DFT results

Q: What does MACE-MPA-0+D3(BJ) (machine-learned potential) give for a free-standing 2D crystal of Hf2ZrS2Se4 [Cm] (2 layers)?
A: The cleavage energy Ecl is 0.45 J m-2.

Task: estimate the PBE+D3(BJ) result for Al2Ga6Te3Se3S2 [Pm].
Answer: hole effective mass (harmonic mean over directions) 0.264 m₀ and mixing enthalpy with respect to Pm Ga8Te3Se3S2 and Pm Al8Te3Se3S2 1.377 meV/atom

Task: estimate the PBE result for scandium aluminate [R3c].
Answer: hole effective mass (harmonic mean over directions) 1.148 m₀

Task: estimate the HSE06@PBE result for the (010) surface of monoclinic ZrO2 [P21/c] (10.4 Å film).
Answer: theoretical Eg 3.47 eV
In experiments on bulk ZrO2 (P21/c), the band gap is 5.5 eV.

Task: estimate the r²SCAN result for ordered Cs0.5K0.5Cl [C2/m] (remark: doubtful: it includes the strain energy of another functional's geometry).
Answer: mixing enthalpy with respect to Pm-3m KCl and Pm-3m CsCl 38.40 meV/atom

Q: What does PBE give for a (001)-oriented surface of Y5Ru2 [C2/c] (3.6 Å film)?
A: The density of states N(E) averaged over approximately EF ± 0.2 eV is 0.793 states/eV per atom.

Q: What does PBEsol give for strontium subnitride [R-3m]?
A: The density of states N(E) averaged over approximately EF ± 0.2 eV is 0.322 states/eV per atom and the mean Fermi speed is 4.644 10⁵ m/s.

Q: What does rev-vdW-DF2 give for the neutral As vacancy (next to 1 Al and 3 In) in ordered In0.2Ga0.4Al0.4As [Cm] (30-atom cell, from the pure elements) (remark: doubtful: it includes the strain energy of another functional's geometry)?
A: The E_form is 1.33 eV.

Q: What does PBE give for ordered Mg0.25Zn0.75O [P-43m]?
A: The K0 is 126 GPa.

Q: What does PBEsol give for a (100)-oriented surface of LuOs2Si2 [I4/mmm] (6.2 Å film)?
A: The vacuum work function is 4.58 eV.

Task: estimate the PBE result for a (111)-oriented surface of copper(I) oxide [Pn-3m] (10.0 Å film).
Answer: surface formation energy 0.74 J m-2

Q: What does PBE give for a (11-20)-oriented surface of ScYAlN3 [P3m1] (4.7 Å film) (remark: doubtful: it includes the strain energy of another functional's geometry)?
A: The surface formation energy is 2.28 J m-2.

Q: What does PBE give for InGa2Al3P6 [Cm]?
A: The hole effective mass (harmonic mean over directions) is 0.273 m₀, the Voigt–Reuss–Hill shear modulus is 45.16 GPa, the E_VRH is 113.2 GPa, the highest Gamma-point phonon wavenumber of the calculated cell is 418.0 cm-1, the mixing enthalpy with respect to R3m GaAlP2 and R3m InAlP2 is -1.595 meV/atom and the polycrystalline Poisson's ratio ν (Hill average) is 0.253.

Task: estimate the PBE+D3(BJ) result for a free-standing 2D crystal of HfSSe [C2/m] (3 layers).
Answer: hole effective mass (harmonic mean over directions) 0.178 m₀

Task: estimate the PBE result for a (100)-oriented surface of ZrCuSiAs [P4/nmm] (3.6 Å film).
Answer: density of states N(E) averaged over approximately EF ± 0.2 eV 0.674 states/eV per atom

Task: estimate the r²SCAN result for Mo substituting for Fe in bcc Fe [Im-3m] (1 in 32) (remark: doubtful).
Answer: ΔE_sub 0.61 eV

Task: estimate the PET-OMat-S (machine-learned potential) result for a neutral Se-on-W antisite in TaWS2Se2 [P3m1] (24-atom cell, from the pure elements) (remark: doubtful: it includes the strain energy of another functional's geometry).
Answer: E_form 4.87 eV

Q: What does PET-OMat-S (machine-learned potential) give for a neutral P vacancy in Al3N2P [Imm2] (30-atom cell, from the pure elements)?
A: The E_form is 2.06 eV.

Task: estimate the PBEsol result for the (001) surface of rock-salt MnO [Fm-3m] (10.8 Å film) (remark: not the ground state).
Answer: magnetic moment 2.35 μ_B/atom

Task: estimate the PET-OMAD-S (machine-learned potential) result for the (10-10) surface of Mg5In [P-62m] (9.6 Å film).
Answer: surface formation energy 0.73 J m-2

Task: estimate the PBE result for a slab model of the (010) surface of BeNi3Al2 (about 12 Å thick ({110} on the underlying cubic axes), with Ga for the outermost Al).
Answer: vacuum work function 4.63 eV

Task: estimate the PBEsol result for B replacing C (site 2 of 2) in Hf4C3N [R-3m] (1 in 12).
Answer: cell length a 3.249 Å, cell length c 31.77 Å, ⟨d⟩ from the doped site to its 6 NNs 2.318 Å and relative change in mean atomic volume 0.644 %

Q: What does PBE give for Ru substituting for V in rutile VO2 [P42/mnm] (1 in 8) (remark: doubtful: it includes the strain energy of another functional's geometry)?
A: The ΔE_sub is 4.01 eV.

Task: estimate the PBEsol result for the (11-20) surface of MgFeO2 [R-3m] (5.9 Å film).
Answer: magnetic moment 1.00 μ_B/atom